MgO4Sc2 (Cmcm) | HSE06 | theoretical smallest valence-to-conduction band gap at the same k-point: 4.900 eV
HIK2S (P2_1/m) | vdW-DF3-opt1 | theoretical smallest valence-to-conduction band gap at the same k-point: 3.515 eV
γ-indium monoselenide (R3m), (0001) in-plane biaxial strain of +1.2% | PBEsol+D3 (remark: doubtful: the gap is so narrow that the bands may be crossed or inverted) | theoretical smallest valence-to-conduction band gap at the same k-point: 0.096 eV; vs experiment: unstrained InSe (rhombohedral, R3m): smallest direct gap 1.35 eV
delafossite ScCuO2 (R-3m), -1.2% uniaxial strain along [0001] | GLLB-SC | theoretical smallest valence-to-conduction band gap at the same k-point: 4.894 eV; vs experiment: unstrained ScCuO2 (3-layer polytype, R-3m): optical gap 3.88 eV (powder, UV-vis absorption spectra)
HfPtSe6Zr (P3m1), +2.25% [11-20]/[1-100] shear strain | HSEsol | theoretical smallest valence-to-conduction band gap at the same k-point: 1.288 eV
KLiO (Cmce), +0.75% [100]/[010] shear strain | DD-RSH-CAM | theoretical smallest valence-to-conduction band gap at the same k-point: 6.243 eV
MgZn2Sc2O6 (R3m) | PBEsol+U | theoretical smallest valence-to-conduction band gap at the same k-point: 2.861 eV
wurtz-stannite copper zinc silicon sulfide, +2.25% axial strain along [001] at fixed cross-section | evGW0@r2SCAN | theoretical smallest valence-to-conduction band gap at the same k-point: 2.346 eV; vs experiment: unstrained Cu2ZnSiS4 (wurtz-stannite, Pmn21): smallest direct gap 3.32 eV (300 K)
HfK2Li2Se4 (C2/m) | HSE12 | theoretical smallest valence-to-conduction band gap at the same k-point: 2.187 eV
ZnInAlS4 (I-4), -3% biaxial strain in the (100) plane | PBEsol | theoretical smallest valence-to-conduction band gap at the same k-point: 2.012 eV
Ba4O5Pb (I4), (001) in-plane biaxial strain of +3% | optB88-vdW | theoretical smallest valence-to-conduction band gap at the same k-point: 2.652 eV
ordered RbNaSe0.5Te0.5 (P4mm) | HSE06 | theoretical smallest valence-to-conduction band gap at the same k-point: 2.722 eV
hexagonal-diamond germanium (P6_3/mmc) | r2SCAN (remark: doubtful: the gap is so narrow that the bands may be crossed or inverted) | theoretical smallest valence-to-conduction band gap at the same k-point: 0.093 eV
ordered AuAlSe0.5S1.5 (Cm), at the lattice parameters of Au2Ga2SeS3 | DD-PBE0 | theoretical smallest valence-to-conduction band gap at the same k-point: 3.489 eV
O6PbSc2Zr (R3) | DD-r2SCANH+SOC | theoretical smallest valence-to-conduction band gap at the same k-point: 4.659 eV
Na2Bi2O2SSe (P4mm) | r2SCAN | theoretical smallest valence-to-conduction band gap at the same k-point: 1.682 eV
Hf2S10Sn3 (P-3m1) | DD-r2SCANH+SOC | theoretical smallest valence-to-conduction band gap at the same k-point: 2.805 eV
tin disulfide (SnS2) (Fd-3m), uniaxial strain ε = -3.6% along [001] | GLLB-SC | theoretical smallest valence-to-conduction band gap at the same k-point: 2.295 eV; vs experiment: unstrained SnS2 (CdI2 type (C6), P-3m1): smallest direct gap 2.88 eV (direct transition, optical absorption)
ordered Rb0.5K0.5TlCu2Te2 (C2/m) | PBEsol | theoretical smallest valence-to-conduction band gap at the same k-point: 0.483 eV
AsB3PSb (P3m1), uniaxial strain ε = +1.6% along [0001] | r2SCAN | theoretical smallest valence-to-conduction band gap at the same k-point: 1.754 eV
Sr3Ti2ZrO9 (P-3m1), -2.4% biaxial strain in the (0001) plane | evGW@r2SCAN | theoretical smallest valence-to-conduction band gap at the same k-point: 5.021 eV
MgSiN2 (R3m) | r2SCAN | theoretical smallest valence-to-conduction band gap at the same k-point: 2.139 eV; vs experiment: MgSiN2 (Pna21): smallest direct gap 6.35 eV (film, optical transmittance)
B2NP (P-4m2), uniaxial strain ε = +2% along [001] | HSE03 | theoretical smallest valence-to-conduction band gap at the same k-point: 1.228 eV
wurtzite-derived Mg2N3Sb, uniaxial strain ε = -0.8% along [001] | LAK | theoretical smallest valence-to-conduction band gap at the same k-point: 2.299 eV